Simulation summary

crystal & symmetry & system & expt. & functional & volume [Å³ per atom] \\
\hline
1T-NbSe2 & P-3m1 & - & NbSe2 (P-6m2): volume 21.56 Å³/atom (diffraction) & optB88-vdW & 22.2 \\
FeSi-type OsSi & - & - & volume 13.22 Å³/atom (diffraction) & GGA-PBEsol & 13.4 \\
rhombohedral PbSnSTe & #160 & +2.4% isotropic strain within the (11-20) plane & - & PET-OMat-S (machine-learned potential) & 30.9 \\
tetragonal NaLaTi2O6 (sodium lanthanum titanium oxide) & #121 & -2.4% isotropic strain within the (001) plane & - & MS2 & 11.2 \\
LiCNi3 & Pm-3m & - & - & GGA-PBE & 10.6 \\
tetragonal Sn2HfZrO6 (tin hafnium zirconium oxide) & #123 & - & - & SevenNet-l3i5 (machine-learned potential) & 14.5 \\
MgCdHF3 & Cmcm & +1% biaxial strain in the (001) plane & - & GGA-PBEsol & 12.6 \\
cubic KAgWCl6 (potassium silver tungsten chloride) & #216 & - & - & WC & 23.4 \\